MgSiF6·6H2O (P21/c): theory against experiment

Density: calculated: r²SCAN+rVV10 1.87 g/cm³ | lab: 1.788 g/cm³
Volume: calculated: r²SCAN+rVV10 9.37 Å³/atom | lab: 10.32 Å³/atom (diffraction)
Formation energy: calculated: r²SCAN+rVV10 -1.868 eV/atom | lab: -4579 kJ/mol for MgSiF6(H2O)6, or -1.825 eV/atom (formation enthalpy, monoclinic)